We ran r2SCAN on Ba2Au (Cmce) and found that its formation energy from the elements is -0.55 eV/atom.
We ran r2SCAN+D3(BJ) on ZrTiAg (I4mm) and found that its formation energy from the elements is -0.06 eV/atom.
When Sc3BrCl2I6 (Cm) is calculated with HSE06+D3(BJ), the formation energy from the elements is -1.70 eV/atom.
We ran r2SCAN on HfPd (Cmcm) and found that its formation energy from the elements is -0.69 eV/atom. Experimentally, it has a formation enthalpy of -134.8 kJ/mol (high-temperature mixing calorimetry at 1400 K).
When MgCd4Te5 (I-4) is calculated with PET-OMat-S (machine-learned potential), the formation energy from the elements is -0.55 eV/atom.
We ran GAM on BaCuNiGa (R3m) and found that its formation energy from the elements is -0.01 eV/atom.
We ran r2SCAN+rVV10 on Ga4AlN5 (I-4m2) (remark: doubtful: it includes the strain energy of another functional's geometry) and found that its formation energy from the elements is -0.93 eV/atom.
When Al2InGaAsSb3 (Amm2) is calculated with HSE06, the formation energy from the elements is -0.26 eV/atom.